DFT (r2SCAN) run on CaO₃Re (C222₁, #20) finished: volume per atom = 12.2 A^3/atom
r2SCAN+D4 run on AlSeCl7 (R3m) finished: volume per atom = 33.7 A^3/atom [observed: AlSeCl7 (P1): volume = 28.02 Å³/atom (diffraction)]
DFT (r2SCAN) run on chalcopyrite copper aluminum diselenide (I-42d, #122) finished: volume per atom = 21.6 A^3/atom [observed: volume = 21.54 Å³/atom (diffraction)]
r2SCAN+rVV10 run on AgGe3SbTe5 (R3m) finished: volume per atom = 27.2 A^3/atom
DFT (r2SCAN) run on HgY (Pm-3m, #221) finished: volume per atom = 25.4 A^3/atom [observed: volume = 24.92 Å³/atom (diffraction)]
DFT (r2SCAN) run on Co₄Li₂O₅ (I-4m2, #119) finished: volume per atom = 10.5 A^3/atom
DFT (r2SCAN) run on Ga₂Mo (Cmcm, #63) finished: volume per atom = 15.1 A^3/atom
r2SCAN+U run on LiMn2O4 (I41/amd) finished: volume per atom = 10.0 A^3/atom [observed: LiMn2O4 (Fd-3m): volume = 10.01 Å³/atom (diffraction)]
r2SCAN+rVV10 run on tellurium diiodide (P2₁/c, #14) finished: volume per atom = 39.5 A^3/atom
DFT-PBE run on BaCsI₃ (Pnma, #62) finished: volume per atom = 56.8 A^3/atom
DFT-PBE run on beta-CuPd finished: volume per atom = 13.7 A^3/atom [observed: volume = 13.34 Å³/atom (diffraction)]
r2SCANh run on cadmium cyanamide (R-3m, #166) finished: volume per atom = 13.2 A^3/atom [observed: volume = 13.10 Å³/atom (diffraction)]
DFT (r2SCAN) run on Ti6Nb2N (P-3m1) finished: volume per atom = 16.1 A^3/atom
DFT (r2SCAN) run on half-Heusler GeIrTa finished: volume per atom = 17.9 A^3/atom
DFT (r2SCAN) run on Rb2Au2Zn (Cmcm) finished: volume per atom = 33.0 A^3/atom
DFT (r2SCAN) run on Mn₂Sc (Ama2, #40) finished: volume per atom = 16.9 A^3/atom
DFT (r2SCAN) run on Hg2NI (P63/mmc) finished: volume per atom = 28.6 A^3/atom
r2SCAN+U run on MoO₃Sc (R3c, #161) finished: volume per atom = 11.9 A^3/atom
r2SCAN+rVV10 run on RbY2CuS4 (Cmcm) finished: volume per atom = 23.1 A^3/atom
r2SCAN+U run on Li3V6O13 (Cm) finished: volume per atom = 10.7 A^3/atom [observed: Li3V6O13 (C2/m): volume = 10.53 Å³/atom (295 K, diffraction)]
DFT-PBEsol run on BaZrF6 (Cmme) finished: volume per atom = 14.8 A^3/atom [observed: volume = 15.02 Å³/atom (293 K, diffraction)]
r2SCAN+rVV10 run on PtGeTe2Br2 (P3m1) finished: volume per atom = 28.6 A^3/atom
DFT (r2SCAN) run on GdThN2 (R-3m) finished: volume per atom = 16.4 A^3/atom
DFT-PBE run on Au7P10I (P-31m) finished: volume per atom = 21.3 A^3/atom [observed: volume = 20.44 Å³/atom (diffraction)]
HSE06+D3 run on skippenite (Bi2TeSe2) (R-3m) finished: volume per atom = 28.9 A^3/atom [observed: volume = 29.43 Å³/atom (diffraction)]
DFT-PBE run on HfPdSb (Pnma, #62) finished: volume per atom = 19.7 A^3/atom
DFT (r2SCAN) run on CuGeSc (P-62m, #189) finished: volume per atom = 16.1 A^3/atom
DFT (r2SCAN) run on AcO₄Pa (R-3m, #166) finished: volume per atom = 14.9 A^3/atom
DFT (r2SCAN) run on CdCsTbTe₃ (Cmcm, #63) finished: volume per atom = 38.5 A^3/atom [observed: volume = 37.03 Å³/atom (293 K, diffraction)]
HSE06+D3 run on P₂S₆Sn (C2, #5) finished: volume per atom = 21.7 A^3/atom
DFT (r2SCAN) run on CuKS₂ (Cmcm, #63), spin-unpolarized finished: volume per atom = 27.9 A^3/atom
r2SCAN+U run on Fe₃Ga₂Li₅O₁₀ (Pm, #6) finished: volume per atom = 10.8 A^3/atom